Simulation summary

Task: estimate the GGA-PBE result for the (110) surface of ScAlN2 (P4/mmm) (8.7 Å film).
Answer: ionization potential (IP) 3.67 eV

Q: What does HSE give for a (110) slab of rock salt BaS (6.8-Å-thick slab)?
A: The ionization potential (IP) is 4.01 eV.
Experimentally, BaS (cubic, Fm-3m) has an ionisation energy of 4.9 eV (298 K, photoelectric threshold).

Q: What does GGA-PBEsol give for a (010) slab of monoclinic ordered In0.25Al0.75As (Cm) (10.2-Å-thick slab)?
A: The ionization potential (IP) is 5.25 eV.

Task: estimate the r²SCAN result for the (110) surface of zinc-blende GaP (F-43m) (11.7 Å film).
Answer: ionization potential (IP) 5.58 eV
Experiment gives it an ionisation energy of 5.95 eV ((110) face).

Task: estimate the r²SCAN result for an isolated sheet of BiTeI (biaxial strain ε∥ = +0.75%) (remark: doubtful).
Answer: ionization potential (IP) 5.96 eV

Q: What does r²SCAN give for a (010) slab of orthorhombic Zn2MgO3 (Imm2) (14.5-Å-thick slab)?
A: The ionization potential (IP) is 6.30 eV.

Task: estimate the r²SCAN result for a (110) slab of monoclinic Ga4GeS8 (C2/m) (7.0-Å-thick slab) (remark: doubtful: the cells may differ in a second way, such as a distortion that only some of them made, so their differences needn't come from the stated change).
Answer: ionization potential (IP) 6.73 eV

Q: What does PBEsol+D3(BJ) give for an isolated sheet of tetragonal BiOCl (P4/nmm) (1-layer slab)?
A: The ionization potential (IP) is 7.44 eV.

Task: estimate the DFT-LDA result for the (010) surface of BiSeI (Pnma) (4.2 Å film).
Answer: ionization potential (IP) 6.28 eV
Measurements on BiSeI (Pnma) find an ionisation energy of 6.3 eV (approximate; BiOI contamination observed on sample surface).

Task: estimate the GGA-PBE result for a (11-20) slab of trigonal Al2NP (P3m1) (5.2-Å-thick slab).
Answer: ionization potential (IP) 5.54 eV

Task: estimate the GGA-PBEsol result for the (11-20) surface of B2NP (R3m) (7.3 Å film).
Answer: ionization potential (IP) 5.02 eV

Q: What does DFT-LDA give for a sheet of Bi2Te2S (R3m) (2 layers) (remark: doubtful)?
A: The ionization potential (IP) is 4.00 eV.

Task: estimate the HSE06@PBE result for a (11-20) slab of trigonal ordered ZnS0.5Se0.5 (P3m1) (5.9-Å-thick slab).
Answer: ionization potential (IP) 6.80 eV

Task: estimate the PBEsol+D3 result for a sheet of Mg2BrCl3 (C2/m) (2 layers).
Answer: ionization potential (IP) 7.84 eV

Q: What does LAK give for a (11-20) slab of rhombohedral ordered AlP0.5Sb0.5 (R3m) (8.3-Å-thick slab)?
A: The ionization potential (IP) is 5.33 eV.

Task: estimate the HSE06@PBE result for an isolated sheet of monoclinic ordered Hf0.5Zr0.5SSe (Cm) (thickness of 2 layers) (remark: doubtful).
Answer: ionization potential (IP) 6.13 eV